Formula	Symmetry	System	Theory	Remark	Average volume per atom [A^3/atom]	measured
GeBi3SbTe7	P3m1	+2.4% biaxial strain in the (0001) plane	rev-vdW-DF2	-	33.6	-
Ga₇Cs	R-3m	+1% uniaxial strain along [0001]	DFT (PBEsol)	-	22.7	unstrained Ga7Cs (R-3m): volume = 22.97 Å³/atom (diffraction)
Cd₂RbAsSe	I-4m2	-	r2SCAN meta-GGA	-	33.8	-
Zr4Nb2CN5	Pm	-2% biaxial strain in the (100) plane	SevenNet-l3i5 (machine-learned potential)	-	11.7	-
MoTi	Cmmm	-	SevenNet-0 (machine-learned potential)	-	16.1	-
RhSi	P21/c	-1% biaxial strain in the (100) plane	PET-OMAD-S (machine-learned potential)	-	12.8	unstrained RhSi (P21/c): volume = 13.04 Å³/atom (diffraction)
ZrIrSi	Pnma	-	DFT (PBEsol)	-	15.8	-
TiW2ZrSi4	Pmm2	-	PET-MAD-S 1.6 (machine-learned potential)	doubtful: it relaxed to a cell whose proportions differ from the given one's by over 8%	16.1	-